Relaxed structures from a DFT study of ZnO (P63mc) with Y on 1.39% of the Zn sites (5.9×10²⁰ cm⁻³); periodic array of neutral dopants, at the undoped r2SCAN lattice

They can include metastable forms, forms that only their symmetry keeps from distorting, and reference structures, such as a clean host or a free molecule. Many lattices were held, and may come from another functional.

A doped cell (72 O, 1 Y and 71 Zn atoms), relaxed in r2SCAN on the undoped crystal's lattice:
144
Lattice="-9.7064 -5.604 0 -9.7064 5.604 0 0 0 -15.6349" pbc="T T T"
Zn -12.98 -3.644 -15.633
Zn -9.668 -3.644 -15.633
Zn -17.696 -0.947 -15.633
Zn -14.56 -0.934 -15.624
Zn -8.089 -0.934 -15.624
Zn -4.952 -0.947 -15.633
Zn -13.003 1.789 -15.633
Zn -9.646 1.789 -15.633
O -9.714 -3.74 -13.665
O -6.476 -3.739 -13.663
O -14.56 -0.934 -13.653
O -11.324 -0.928 -13.663
O -8.089 -0.934 -13.653
O -4.846 -0.938 -13.665
O -12.942 1.876 -13.665
O -9.706 1.876 -13.665
O -6.466 1.865 -13.663
O -3.228 1.864 -13.665
O -8.096 4.666 -13.665
O -1.618 -0.934 -13.594
Zn -8.092 -4.672 -13.021
Zn -11.324 -4.634 -12.965
Zn -12.939 -1.864 -13.021
Zn -9.709 -1.864 -13.021
Zn -6.473 -1.873 -13.021
Zn -3.267 -1.886 -12.965
Zn -14.565 0.934 -13.021
Zn -11.324 0.938 -13.021
Zn -8.083 0.934 -13.021
Zn -4.85 0.932 -13.021
Zn -9.675 3.718 -12.965
Zn -6.469 3.731 -13.021
O -12.941 -1.873 -11.052
O -9.707 -1.873 -11.052
O -6.466 -1.866 -11.052
O -14.555 0.937 -11.052
O -8.093 0.937 -11.052
O -6.476 3.738 -11.052
O -8.094 -4.673 -11.05
O -3.234 -1.867 -11.016
O -11.324 0.94 -11.05
O -4.848 0.931 -11.05
O -1.618 0.933 -11.016
O -9.708 3.737 -11.016
Zn -9.701 -3.733 -10.398
Zn -6.472 -3.736 -10.43
Zn -17.79 -0.931 -10.398
Zn -14.56 -0.934 -10.43
Zn -11.324 -0.933 -10.43
Zn -8.089 -0.934 -10.43
Zn -4.858 -0.931 -10.398
Zn -1.618 -0.934 -10.379
Zn -12.942 1.862 -10.398
Zn -9.707 1.862 -10.398
Zn -6.47 1.868 -10.43
Zn -3.241 1.871 -10.398
O -6.474 -3.738 -8.457
O -14.56 -0.934 -8.456
O -11.324 -0.93 -8.457
O -8.089 -0.934 -8.456
O -6.468 1.866 -8.457
O -12.935 -3.738 -8.426
O -9.714 -3.738 -8.426
O -4.848 -0.939 -8.426
O -1.618 -0.934 -8.406
O -12.944 1.875 -8.426
O -9.705 1.875 -8.426
O -8.094 4.665 -8.426
Zn -8.086 -4.669 -7.824
Zn -12.94 -1.86 -7.83
Zn -9.708 -1.86 -7.83
Zn -6.477 -1.874 -7.83
Zn -3.233 -1.867 -7.782
Zn -14.567 0.932 -7.83
Zn -11.324 0.931 -7.824
Zn -8.081 0.932 -7.83
Zn -4.856 0.935 -7.824
Zn -1.618 0.931 -7.782
Zn -9.709 3.737 -7.782
Zn -6.465 3.73 -7.83
O -12.94 -1.862 -5.853
O -9.709 -1.862 -5.853
O -6.475 -1.873 -5.853
O -14.566 0.933 -5.853
O -8.082 0.933 -5.853
O -6.467 3.731 -5.853
O -8.084 -4.667 -5.849
O -3.225 -1.862 -5.791
O -11.324 0.928 -5.849
O -4.858 0.937 -5.849
O -1.618 0.922 -5.791
O -9.717 3.742 -5.791
Zn -12.958 -3.723 -5.239
Zn -9.69 -3.723 -5.239
Zn -6.469 -3.735 -5.224
Zn -17.776 -0.926 -5.239
Zn -14.56 -0.934 -5.236
Zn -11.324 -0.936 -5.224
Zn -8.089 -0.934 -5.236
Zn -4.872 -0.926 -5.239
Zn -12.945 1.847 -5.239
Zn -9.703 1.848 -5.239
Zn -6.472 1.869 -5.224
Zn -1.618 -0.934 -5.143
O -12.968 -3.715 -3.256
O -9.68 -3.715 -3.256
O -17.764 -0.922 -3.256
O -14.56 -0.934 -3.26
O -8.089 -0.934 -3.26
O -4.885 -0.922 -3.256
O -12.947 1.835 -3.256
O -9.702 1.835 -3.256
O -6.472 -3.737 -3.245
O -11.324 -0.932 -3.245
O -6.469 1.867 -3.245
O -1.618 -0.934 -3.082
Zn -11.324 -4.581 -2.7
Zn -3.313 -1.913 -2.7
Zn -9.629 3.691 -2.7
Zn -8.084 -4.667 -2.616
Zn -16.157 -1.875 -2.628
Zn -6.491 -1.875 -2.628
Zn -12.946 -1.847 -2.628
Zn -9.702 -1.847 -2.628
Zn -14.575 0.92 -2.628
Zn -11.324 0.928 -2.616
Zn -8.073 0.92 -2.628
Zn -4.858 0.937 -2.616
O -11.324 -4.49 -0.691
O -3.392 -1.958 -0.691
O -9.55 3.646 -0.691
O -8.124 -4.691 -0.63
O -6.516 -1.897 -0.649
O -12.939 -1.814 -0.649
O -9.709 -1.814 -0.649
O -14.608 0.909 -0.649
O -8.04 0.909 -0.649
O -4.818 0.914 -0.63
O -11.324 0.975 -0.63
O -6.426 3.707 -0.649
Y -1.618 -0.934 -0.114
Zn -6.497 -3.751 -0.003
Zn -11.324 -0.904 -0.003
Zn -6.445 1.853 -0.003
